Computed values

GaAl2BAs4 (Imm2) by PET-OMat-S (machine-learned potential) => ΔE_f 0.1 eV atom⁻¹
In2O3 (Cmc21), -3% biaxial strain in the (001) plane by r2SCAN => V/N 19 Å3/atom; vs observed: unstrained In2O3 (R-3c): volume = 12.61 Å³/atom (diffraction)
MnCr2SiSe6 (R3), +2% biaxial strain in the (0001) plane by MACE-MPA-0 (machine-learned potential) => V/N 21 Å3/atom
Ca2MgSe3 (calcium magnesium selenide) (Immm) by HSE06 => calculated band-gap energy 3.2 eV
SiBr4 (C2/c), P = 8 GPa by HSE06+D3 => m_e* 1.26 m0
ZrNiAgSi2 (I-4m2) by LDA => V/N 15 Å3/atom
1T-PdSe2, +2% [1-100] uniaxial strain by r²SCAN-L => calculated band-gap energy 0.0 eV; vs observed: unstrained PdSe2 (layered pentagonal, Pbca): band gap = 0.49 eV (300 K, photoconductor spectral response)
Pb3SnSe4 (lead tin selenide) (Cmmm) by PBEsol => bulk modulus 54 GPa